Computed values

| formula | symmetry | system | method | remark | result | observed |
|---|---|---|---|---|---|---|
| InGaPAs | P3m1 | - | GGA-PBEsol | - | heat of formation -0.25 eV atom⁻¹ | - |
| In₃Gd | Pm-3m, no. 221 | - | GGA-PBEsol | - | bulk modulus B0 61 GPa | - |
| CsCl-type AgMg | - | at 12 GPa | r2SCAN+rVV10 | - | volume 15.7 A^3/atom | AgMg (Pm-3m) at ambient pressure: volume = 18.00 Å³/atom (diffraction) |
| SiGe | R3m, no. 160 | - | GGA-PBE | - | volume 22.4 A^3/atom | - |
| 4H-SiC | - | - | revTPSS | - | volume 10.3 A^3/atom | SiC (R3m): volume = 10.33 Å³/atom (diffraction) |
| Nb₂Ti₃N₅ | R-3m, no. 166 | - | GGA-PBEsol | without LO-TO splitting | highest phonon wavenumber at q = 0 (without LO–TO splitting) 601 1/cm | - |
| pyrochlore Os₂Bi₂O₇ | - | - | SevenNet-0 (machine-learned potential) | - | volume 13.0 A^3/atom | - |
| WMoS4 | - | sheet, +1% biaxial strain in its plane | HSE06@PBE | - | valence band maximum below the vacuum level 5.98 eV | - |
| Li4NbCo3O8 | R-3m | - | GGA-PBE | - | magnetic moment per atom 0.62 μB/atom | - |
| Al₄NiPtCo₂ | P4/mmm, no. 123 | - | GGA-PBEsol | - | lattice parameter along the a axis 2.814 angstrom; cell parameter along the c axis 12.26 angstrom; volumetric mass density 8.199 g/cm³; mean nearest-neighbour distance 2.484 angstrom | - |
| Ca₆PAsCl₆ | P4/mmm, no. 123 | - | PET-OMAD-S (machine-learned potential) | - | elastic constant C44 21.24 GPa; νH 0.230; speed of sound (longitudinal, polycrystalline) 5.630 km/s; aggregate shear-wave velocity VS 3.333 km/s; Debye temperature from elastic constants 372.0 K | - |
| GaAl3N4 | P-43m | - | GGA-PBEsol | - | lattice parameter along the a axis 4.409 angstrom; volumetric mass density 4.004 g/cm³; mean nearest-neighbour distance 1.903 angstrom; shortest center-to-vertex distance in the Ga coordination polyhedron 1.950 angstrom; longest Ga bond length in the first coordination shell 1.950 angstrom | - |